AlBN2 (P-4m2, tetragonal), at 5 GPa
functional: SevenNet-0+D3(BJ) (machine-learned potential)
average volume per atom: 7.9 Å3/atom

Rb2HgGeSe4 (I-4, tetragonal)
functional: HSE06
computed band gap: 1.90 eV

Bi2Se2Te (Immm, orthorhombic)
functional: rev-vdW-DF2
remark: without LO-TO splitting
ω_max(Γ): 140 1/cm
experiment: Bi2Se2Te (alloy, rhombohedral tetradymite, mixed Se/Te outer layers, R-3m): highest zone-centre phonon = 165 cm⁻¹ (Raman spectroscopy)

K2Li2ZrSe4 (C222)
functional: PBEsol
formation energy per atom: -1.26 eV/atom

Ti2As3S (P4mm, tetragonal)
functional: MACE-MPA-0 (machine-learned potential)
polycrystalline shear modulus in the Voigt-Reuss-Hill approximation: 56.00 GPa
E_VRH: 143.9 GPa
elastic stiffness coefficient c11: 166.9 GPa
elastic stiffness coefficient c12: 84.30 GPa
elastic stiffness coefficient c13: 71.16 GPa
elastic stiffness coefficient c33: 218.7 GPa

rock-salt cadmium(II) oxide, -2.25% biaxial strain in the (110) plane
functional: PBEsol
N(E) within ~0.2 eV of EF: 0.175 states/eV per atom
mean carrier speed at the Fermi energy: 2.323 10⁵ m/s
E_strain: 8.330 meV atom⁻¹
average in-plane stress (tensile positive): -4.631 GPa

ordered In0.25Ga0.75P0.75Sb0.25 (R3m, rhombohedral)
functional: PBEsol
lowest Γ-point phonon frequency excluding acoustic modes (imaginary reported as negative): 42.29 1/cm

Ag6S2Se (I4/mmm, tetragonal)
functional: PBEsol
remark: without LO-TO splitting
ω_max(Γ): 226 1/cm